According to r2SCAN, MnP2W (No. 194) (remark: doubtful) has a spin polarisation near the Fermi level of -34.93 %, a shear modulus (Hill average) of 119.2 GPa, a Young's modulus (Hill average) of 285.1 GPa, an elastic constant C11 of 264.2 GPa, an elastic constant C12 of 61.10 GPa and an elastic constant C13 of 118.0 GPa. At the r2SCAN level, Co5Mn3Ni2 (No. 156) (lattice parameters set to Mn3Co5Pd2 values) shows a spin polarisation near the Fermi level of -71.69 %. At the PBEsol level, Co6InMn5 (No. 65) shows a spin polarisation near the Fermi level of 66.88 % and a largest spin moment on one atom of 2.962 μB. At the PBEsol level, U2Rh2Sn (P4/mbm) (+4.5% biaxial strain in the (001) plane) shows a spin polarisation near the Fermi level of 60.26 %, a largest spin moment on one atom of 1.211 μB, an energy relative to the unstrained cell of 35.02 meV/atom and a mean in-plane stress, positive in tension of 6.335 GPa. Experiment gives U2Rh2Sn (P4/mbm) an ordered moment of 0.53 μB (for U, at 1.9 K, by neutron diffraction, on a single crystal).